First-principles data

| formula | space group | case | experiment | theory | cell volume per atom [Å³ per atom] |
|---|---|---|---|---|---|
| C1 Ge2 Si2 Sn1 | Imm2, no. 44 | (010) biaxial strain, ε = +2.4% | - | PET-OMAD-S (machine-learned potential) | 19.6 |
| C3 Ge1 Sn4 | P-4m2, no. 115 | - | - | PBEsol | 18.6 |
| C1 Si4 Sn3 | Pm, no. 6 | +2% uniaxial deformation along [010] | - | PBEsol | 21.7 |
| Co1 Ge1 Ni1 Si1 | P21/m, no. 11 | (010) biaxial strain, ε = +2% | - | PBEsol | 12.3 |
| strontium palladium zinc germanide SrPdZnGe2 | I-4m2, no. 119 | +3% uniaxial deformation along [100] | - | PET-OMat-S (machine-learned potential) | 20.7 |
| ZnGeN2 | P3m1 | - | ZnGeN2 (Pna21): volume = 11.40 Å³/atom (diffraction) | SevenNet-l3i5 (machine-learned potential) | 12.0 |
| cubic spinel nickel cobaltite | - | - | - | PBEsol | 9.0 |
| hafnium palladium sulfide HfPdS4 | P2/m, no. 10 | - | - | LDA | 18.7 |